Computed values

hexagonal MoP (uniaxially strained by +1.6% along [0001]) was studied in PBE, where its volume equals 14.7 Å³/atom. In the lab, unstrained MoP (P-6m2) shows a volume of 14.35 Å³/atom (diffraction). ScGaN2 (space group R-3m) (on the lattice of ScAlN2) was studied in HSEsol+SOC, where its calculated band gap equals 2.54 eV. RuTi2HfO8 (space group #6) was studied in HSE06, where its calculated band gap equals 1.72 eV. Within WC, RuLaSrBaO6 (space group #146) is found to have a calculated band gap of 0.31 eV. MnHfSr2O6 (space group #123) (uniaxially strained by -3% along [001]) was studied in PBE (remark: not the ground state; doubtful), where its density of states within about 0.2 eV of the Fermi level equals 0.169 states/eV per atom, its spin polarisation near the Fermi level equals 91.40 % and its energy relative to the unstrained cell equals 12.13 meV/atom. Within r2SCAN, TaNb2AsO10 (space group Pm) (at 12 GPa) is found to have a volume of 12.5 Å³/atom. MnP-type PdSi (+2.4% equibiaxial strain in (010)) was studied in PBEsol, where its density of states within about 0.2 eV of the Fermi level equals 0.275 states/eV per atom, its energy relative to the unstrained cell equals 6.100 meV/atom and its mean in-plane stress, positive in tension equals 2.520 GPa. Within LAK, Co (space group #225) is found to have an elastic Debye temperature of 490.5 K. As measured, it has a Debye temperature of 410 K (cubic). rock-salt BaSe (space group #225) (pressure: 0.5 GPa) was studied in PBE, where its mean electron mass equals 0.40 m_e. Within GFN1-xTB (tight binding), SnSi11 (space group P-4m2) (+3% biaxial strain in the (001) plane) is found to have a volume of 23.4 Å³/atom. Within PBEsol, InTe (space group I4/mcm) is found to have a lattice constant a of 8.303 Å, a lattice constant c of 7.029 Å, a density of 6.646 g/cm³ and a mean distance to the nearest neighbour of 2.991 Å. In experiments on it, a = 8.44, c = 7.13 Å (TlSe type) and the density is 6.29 g/cm³ (298 K). Ga2AlInS6 (space group #8) (uniaxially strained by -0.75% along [010]) was studied in PBEsol, where its volume equals 19.9 Å³/atom.